compound, symmetry, case, experiment, method, remark, result
In2GaSe2S, -, sheet, -, LAK, doubtful, conduction band minimum below the vacuum level 4.01 eV
YBiAl2O6, I-42m, -, -, GGA-PBE, -, volumetric mass density 6.973 g/cc; mean nearest-neighbour distance 2.007 Å; a-axis lattice constant 5.298 Å; cell length c 7.600 Å; average Bi-site bond length (4 nearest neighbors) 2.449 Å
Ru2Ni2CuAl5, "P2/m, #10", -, -, PET-OMat-S (machine-learned potential), -, ΔEf -0.62 eV/atom
scheelite-type AgTcO4, -, -, -, GGA-PBE, -, electron band mass 1.14 m_0
LiInSe2, P3m1, -, "LiInSe2 (Pna21): Debye temperature = 265 K (calorimetric, adiabatic microcalorimetry from 2 K)", GGA-PBEsol, -, C44 7.91 GPa; Poisson's ratio (Voigt–Reuss–Hill average) 0.335; longitudinal acoustic velocity (polycrystalline average) 3.199 km s⁻¹; transverse wave speed cT in a polycrystalline solid 1.593 km s⁻¹; θD from the mean sound velocity 180.5 K
ordered InSe0.5S0.5, "P-6m2, #187", -, -, r²SCAN+D4, -, C13 11.06 GPa; C33 30.48 GPa; C44 8.35 GPa; Poisson's ratio (Voigt–Reuss–Hill average) 0.266
ordered GeHf0.5Zr0.5O3, "P4mm, #99", -, -, r²SCAN, -, volumetric mass density 6.149 g/cc; mean nearest-neighbour distance 2.044 Å; a-axis lattice constant 5.683 Å; cell length c 4.273 Å; average Ge-site bond length (4 nearest neighbors) 2.293 Å
MoTe2, -, isolated sheet, -, GGA-PBE, -, a-axis lattice constant 3.545 Å; mean nearest-neighbour distance 2.730 Å; vertical height h between the lowest and highest atoms 3.613 Å
NbMo3S7Se, "P3m1, #156", +1% (0001) biaxial strain, -, BLYP, doubtful, electronic DOS in a window of about ±0.4 eV centered on the Fermi energy 0.195 states/eV per atom
Ti4CN3, Pm-3m, +1% uniaxial strain along [110], -, GGA-PBEsol, -, electronic DOS in a window of about ±0.2 eV centered on the Fermi energy 0.364 states/eV per atom; total energy per atom referenced to zero strain 1.339 meV atom⁻¹; uniaxial stress (tension positive) 4.675 GPa
CrMoO6, "P4/mmm, #123", -, -, PET-OMat-S (machine-learned potential), without LO-TO splitting, highest optical phonon frequency at Γ 675 cm^-1
TiSi, "Cmmm, #65", under uniaxial strain of -3% in the [001] direction, -, GGA-PBE, -, electronic DOS in a window of about ±0.2 eV centered on the Fermi energy 0.556 states/eV per atom